Calculated properties

cubic AlAg (P2<sub>1</sub>3, No. 198) | HSE06 | mean atomic volume 16.9 Å³/atom [lab value: AlAg (R-3m): volume = 17.18 Å³/atom (diffraction)]
MgCN2 (I-4m2) | RPA@r2SCAN | enthalpy of formation -0.56 eV atom⁻¹ [lab value: MgCN2 (R-3m): formation enthalpy = -0.654 eV/atom (298 K)]
Ag2PbZrS2Se2 (C2) | PBEsol | Zr-site bond length averaged over the 4 nearest neighbours 2.486 Å
cubic NiV<sub>3</sub> (Pm-3n, No. 223) | PBEsol | average DOS within approximately ±0.2 eV of the Fermi level 1.481 states/eV per atom